Computed values

Mg3SSe2 [Imm2, #44], Al_{Mg} (next to 1 S and 3 Se), on 1 of 15 sublattice sites
functional: PBEsol
lattice constant a: 4.117 Å
lattice constant b: 12.35 Å
lattice constant c: 5.815 Å
mean distance from the doped site to its 4 nearest neighbours: 2.389 Å
change in volume per atom: -0.965 %

MgO4SiZn [Imma, #74]
functional: r2SCAN
lattice constant a: 5.618 Å
lattice constant b: 5.757 Å
lattice constant c: 8.474 Å

zinc-blende GaSb
functional: PBE
lattice constant a: 6.214 Å
mean distance to the nearest neighbour: 2.691 Å
mean distance from Sb to its 4 nearest neighbours: 2.691 Å
experimental value: a = 6.096 Å (zincblende, 298 K)

Mo4S3Se2Te3 [P3m1, #156], Sb_{Te} (site 2 of 3), on 1 of 9 sublattice sites
functional: PBE+D3(BJ)
lattice constant a: 3.286 Å
lattice constant c: 25.71 Å
mean distance from the doped site to its 3 nearest neighbours: 2.765 Å
change in volume per atom: -0.546 %

GaN [P63mc, #186], at a (0001) biaxial strain of +4.5%
functional: PBE
lattice constant a: 3.364 Å
lattice constant c: 5.145 Å
experimental value: unstrained GaN (wurtzite, P63mc): a = 3.188, c = 5.183 Å

ScIn3Te4 [I-42m]
functional: LDA
lattice constant a: 8.217 Å
lattice constant c: 6.896 Å
density: 6.418 g/cm³
mean distance to the nearest neighbour: 2.944 Å
shortest distance between two atoms: 2.774 Å

BiSeTh [P4/nmm, #129], Zr_{Th}, on 1 of 8 sublattice sites
functional: r2SCAN
lattice constant a: 4.390 Å
lattice constant c: 8.801 Å
change in volume per atom: -0.187 %

MgZn3O4 [P-43m], Cu substituting for Zn, 8.33% Cu
functional: PBE
lattice constant a: 4.610 Å
mean distance from the doped site to its 4 nearest neighbours: 2.008 Å
change in volume per atom: -0.300 %

Ruddlesden–Popper Sr3Ti2O7 [I4/mmm], La substituting for Sr (12-fold site), 1 in 12
functional: PBEsol
lattice constant a: 3.892 Å
lattice constant c: 20.20 Å
mean distance from the doped site to its 12 nearest neighbours: 2.705 Å
change in volume per atom: 0.119 %

MoN2Nb [P3m1, #156], Zr_{Nb} (site 2 of 2), on 1 of 8 sublattice sites
functional: PBE
lattice constant a: 2.910 Å
lattice constant c: 11.54 Å
mean distance from the doped site to its 6 nearest neighbours: 2.299 Å
change in volume per atom: 0.810 %

AgInSe2 [P4/nmm, #129]
functional: PBEsol
lattice constant a: 3.914 Å
lattice constant c: 11.42 Å
density: 7.228 g/cm³
mean distance to the nearest neighbour: 2.729 Å
shortest distance between two atoms: 2.684 Å
experimental value: AgInSe2 (chalcopyrite, I-42d): density = 5.81 g/cm³ (X-ray)

filled skutterudite Fe4Sb12Sr, Ru_{Fe}, 12.5% Ru-doped
functional: PBE
lattice constant a: 9.244 Å
mean distance from the doped site to its 6 nearest neighbours: 2.633 Å
change in volume per atom: 0.864 %

C54 Si2Ti [Fddd, #70]
functional: LDA
lattice constant a: 4.737 Å
lattice constant b: 8.140 Å
lattice constant c: 8.448 Å
density: 4.243 g/cm³
mean distance to the nearest neighbour: 2.510 Å
shortest distance between two atoms: 2.505 Å
experimental value: a = 4.8, b = 8.268, c = 8.552 Å (diffraction, on the paper's own axes), density = 4.07 g/cm³

Ge3N8Si3 [Pm, #6], Sb_{Ge} (site 1 of 3), on 1 of 6 sublattice sites
functional: PBEsol
lattice constant a: 7.951 Å
lattice constant b: 3.032 Å
lattice constant c: 7.793 Å
mean distance from the doped site to its 4 nearest neighbours: 2.045 Å
change in volume per atom: 2.077 %

MgO2Zn [P3m1, #156]
functional: PBEsol
lattice constant a: 3.267 Å
lattice constant c: 5.129 Å
density: 4.261 g/cm³
mean distance to the nearest neighbour: 1.973 Å
shortest distance between two atoms: 1.965 Å

In4GaSb5 [Cm]
functional: PBEsol
lattice constant a: 7.888 Å
lattice constant b: 4.554 Å
lattice constant c: 18.79 Å